Crystal & Symmetry & Case & Method & Remark & Result & experiment \\
\hline
Ba2Hf2Se3Te3 & P-6m2 & - & MS2 & - & electronic density of states near the Fermi level (within about 0.2 eV) 0.241 states/eV per atom & - \\
Li$_2$ClF & P4/mmm, tetragonal & - & PBE+D3(BJ) & doubtful & softest optical mode frequency at q = 0 (negative if unstable) -217.4 cm-1 & - \\
Ge2SiN4 & Imma & - & PBE0@PBE & - & calculated minimum direct band gap 4.336 eV & - \\
CoCu & Cmmm, orthorhombic & at 5 GPa & DFT (PBEsol) & - & calculated band gap E$_g$ 0.0 eV & - \\
MgHg2ZnTe4 & Pmm2 & - & DFT (PBEsol) & - & E$_f$ -0.4 eV/atom & - \\
In$_4$AsN$_3$ & P$\bar{4}$3m, cubic & - & SCAN & - & volume 18 Å3/atom & - \\
ordered Ta$_{0.5}$Nb$_{0.5}$N & Pmm2, orthorhombic & - & DFT-LDA & - & softest optical mode frequency at q = 0 (negative if unstable) 211.2 cm-1 & - \\
VW$_2$Ge$_3$Si$_3$ & Cm, monoclinic & -4.5% isotropic strain within the (001) plane & DFT (PBEsol) & - & volume 13 Å3/atom & - \\
alpha-BeBr$_2$ & - & -3.6% uniaxial strain parallel to [001] & HSE06@PBE & - & calculated band gap E$_g$ 6.5 eV & - \\
YLuO$_3$ & P$\bar{3}$m1, trigonal & - & DFT (PBEsol) & - & E$_f$ -3.7 eV/atom & - \\
KTlMnO$_2$ & Ama2, orthorhombic & - & r2SCAN meta-GGA & - & total magnetic moment per atom 0.0 μB per atom & - \\
PbF$_2$ & P4$_1$2$_1$2, tetragonal & - & DFT (PBEsol) & doubtful & volume 18 Å3/atom & PbF2 (Fm-3m): volume 18.02 Å³/atom (diffraction) \\
VSSe & P3m1 & -1% biaxial strain in the (0001) plane & PBE+D3(BJ) & - & perpendicular strain ε$_⊥$ along the (0001) normal 0.788 % & - \\
HFeSe$_2$ & Pnnm, orthorhombic & -1% isotropic strain within the (001) plane & PET-OMat-S (machine-learned potential) & - & volume 14 Å3/atom & - \\
MoMnCdAl$_9$ & P$\bar{6}$m2, hexagonal & - & PBE+rVV10L & - & calculated band gap E$_g$ 0.0 eV & - \\
NaCu$_2$ & Fd$\bar{3}$m, cubic & lattice fixed to that of NaPt$_2$ & PET-OMat-S (machine-learned potential) & - & B$_0$ 29 GPa & - \\